Calculated properties

Within HSE06, B2PN (space group P4/mmm, tetragonal) is found to have a theoretical band gap of 0.00 eV. A free-standing 2D crystal of TaVO5 (space group P21/m, monoclinic) (N = 2 layers) was studied in HSE06, where its theoretical band gap equals 3.31 eV. A (100) film of AgAl3 (about 10 Å thick ({111} on the underlying cubic axes), with Sn for the outermost Al) was studied in WC, where its theoretical band gap equals 0.00 eV. A (010)-oriented surface of SnGe2N4 (space group P21/m, monoclinic) (6.4 Å thick film) was studied in PBEsol, where its theoretical band gap equals 0.57 eV. A (100)-oriented surface of rutile magnesium fluoride (11.7 Å thick film) was studied in PBEsol+D3, where its theoretical band gap equals 6.32 eV. Experimentally, bulk MgF2 (P42/mnm) has a band gap of 12.4 eV (reflectance). Within PBE, Hf2CrN3 (space group Fmmm, orthorhombic) is found to have a theoretical band gap of 0.00 eV. Within rev-vdW-DF2, 2H-tungsten disulphide is found to have a theoretical band gap of 0.97 eV. Measurements on it find a band gap of 1.35 eV (layer-type). PbCdS2 (space group Pmn21, orthorhombic) was studied in HSE06, where its theoretical band gap equals 1.79 eV. Within PBE, a (11-20)-oriented surface of ordered YSc0.5In0.5N2 (space group R-3m, rhombohedral) (6.8 Å thick film) is found to have a theoretical band gap of 1.03 eV. Within PBE, a (100)-oriented surface of SnSi2Ge3 (space group I-4m2, tetragonal) (4.1-Å-thick slab passivated with hydrogen) is found to have a theoretical band gap of 1.40 eV. Within PBE+D2, a free-standing 2D crystal of Sc2SeTe2 (space group R-3m, rhombohedral) (1 layer thick) (remark: doubtful: the gap is so narrow that the bands may be crossed or inverted) is found to have a theoretical band gap of 0.12 eV. A (001)-oriented surface of thenardite (sodium sulphate) (9.4 Å thick film) was studied in HSE06@PBE, where its theoretical band gap equals 6.40 eV. A (100)-oriented surface of Ti4CN (space group I-4m2, tetragonal) (8.3 Å thick film) was studied in LDA, where its theoretical band gap equals 0.00 eV. A (010)-oriented surface of 2-manganese tetraphosphide (space group P-1, triclinic) (10.8 Å thick film) was studied in PBE (remark: doubtful), where its theoretical band gap equals 0.00 eV. As measured, bulk MnP4 (monoclinic 8-layer (8L), C2/c) has a band gap of 0.28 eV (single crystal, thermal gap, twice the resistivity activation energy, resistivity vs temperature). Within PBE, a (11-20)-oriented surface of ordered In0.5Ga0.5Sb (space group P3m1, trigonal) (4.5 Å thick film) is found to have a theoretical band gap of 1.34 eV. In the lab, bulk In0.5Ga0.5Sb (alloy, F-43m) shows a band gap of 0.43 eV. Within PBEsol, In2Au3Sb5 (space group R3m, rhombohedral) is found to have a theoretical band gap of 0.00 eV.